Simulation summary

r²SCAN gives Na2InYIBr5 (P1) an ε_s of 10.
PBEsol predicts that GaAl2PAs2 (I-4m2) has an ε_s of 12.
PBEsol predicts that CaScLiS3 (C2/m) has an ε_s of 18.
PBEsol gives Cu2CdTiS4 (I-42m) (uniaxial [100] strain of -0.5%) (remark: doubtful) an ε_s of 15.
r²SCAN predicts that Sr3Ti2ZrO9 (P-3m1) (-1.2% biaxial strain in the (0001) plane) has an ε_s of 210.
r²SCAN gives Li2MgGeSe3S (P1) an ε_s of 7.
PBEsol predicts that Ba2NI (R-3m) (remark: doubtful) has an ε_s of 47.
r²SCAN predicts that TlScF6 (R-3) (+3.6% uniaxial strain along [0001]) has an ε_s of 9.
PBEsol gives Cs2SrZn2S4 (C2/m) an ε_s of 10.
r²SCAN+D3(BJ)-ATM gives Zn2SiO4-II (9 GPa) an ε_s of 11. When Zn2SiO4 (willemite, R-3) at ambient pressure is measured, the static permittivity is 6.6 (ceramic, at microwave frequency).
r²SCAN+D4 gives BaCaBiBr (R-3m) an ε_s of 10.
PBEsol gives tetragonal scheelite LuNbO4 ((001) plane strained biaxially by +1%) an ε_s of 23. Experimentally, unstrained LuNbO4 (C2/c) has a static permittivity of 17.4 (ceramic, microwave frequency (GHz)).
PBEsol predicts that Al2In2SnO8 (C2/m) has an ε_s of 9.
r²SCAN predicts that MgCdSn2P4 (I-4) has an ε_s of 12.
r²SCAN gives rhombohedral LaAlO3 an ε_s of 27. Experiment gives it a static permittivity of 24 (single crystal, 300 K, at 10 GHz).
PBEsol predicts that KRbCu2ZrTe4 (P2) (remark: doubtful) has an ε_s of 11.
r²SCAN gives AgGaSe2 (P42/m) an ε_s of 6. As measured, AgGaSe2 (I-42d) has a static permittivity of 10.48 (along c).
r²SCAN predicts that ordered BaSe0.25Te0.75 (Pmmm) (1.5 GPa) has an ε_s of 12.
PBEsol gives Na2TiTeO6 (R-3) an ε_s of 44.
r²SCAN gives Ba2SeH2 (P-3m1) (2 GPa) an ε_s of 9.
PBEsol gives SrIn2O4 (Pnma) ((001) plane strained biaxially by -1.6%) an ε_s of 14. As measured, unstrained SrIn2O4 (Pnma) has a static permittivity of 12.3 (polycrystal, 96.5% dense, microwave dielectric measurement).
PBEsol predicts that Be2Cd2SeS3 (Pm) has an ε_s of 9.
r²SCAN predicts that wolframite InTaO4 (uniaxial [010] strain of +0.5%) has an ε_s of 17.
PBEsol gives Cd3S2Te (Cmc21) (remark: doubtful) an ε_s of 11.
PBEsol gives BaSrOsH6 (F-43m) an ε_s of 11.
GAM predicts that ZrGeO4 (Cmmm) ((001) plane strained biaxially by +1.5%) has an ε_s of 42.
PBEsol gives Pb3GeO6 (R-3) (remark: doubtful) an ε_s of 53.
r²SCAN predicts that BeAgVO4 (I-4) has an ε_s of 8.
AM05 gives NiAs-type MgTe (P63/mmc) (+1% biaxial strain in the (0001) plane) an ε_s of 20. As measured, unstrained MgTe (β, wurtzite, P63mc) has a static permittivity of 6.1.
r²SCAN gives scheelite-type BaWO4 (I41/a) ((001) plane strained biaxially by -3%) an ε_s of 9. Experimentally, unstrained BaWO4 (scheelite, I41/a) has a static permittivity of 8.1 (ceramic, at microwave frequency).
PBEsol gives SiO2 (P21/c) (-1.5% biaxial strain in the (100) plane) an ε_s of 4. When unstrained SiO2 (amorphous, fused quartz) is measured, the static permittivity is 3.9 (at 1 MHz).
r²SCAN predicts that CsRbInGaO4 (I-4) has an ε_s of 11.